At the PBE level, AuIn2 (Fm-3m) shows an E_form of -0.2 eV per atom. Experiment gives AuIn2 (Fm-3m) a formation enthalpy of -18 kcal/mol (298.15 K).
At the LAK level, MnPt (P4/mmm, no. 123) shows an E_form of -0.8 eV per atom.
According to PBE, AsK₃Nb₂Se₁₁ (Cc, no. 9) has an E_form of -0.7 eV per atom.
According to HSE06+D3, NaLiHSiB3O8 (P21/c) has an E_form of -2.5 eV per atom.
At the r2SCAN+rVV10, corrected for spin-orbit coupling level, AuITe (P2₁/c, no. 14) shows an E_form of -0.1 eV per atom.
According to PBE, sperrylite (As₂Pt) has an E_form of -0.5 eV per atom. In experiments on As2Pt (Pa-3), the formation enthalpy is -0.607 eV per atom (give or take 0.051, at 298 K, from decomposition pressures by torsion effusion).
According to revTPSS, β-FeO₄S has an E_form of -1.2 eV per atom. As measured, FeO4S (phase not stated) has a formation enthalpy of -928.4 kJ/mol (298 K).
At the vdW-DF-cx level, Heusler HfInPd₂ shows an E_form of -0.7 eV per atom.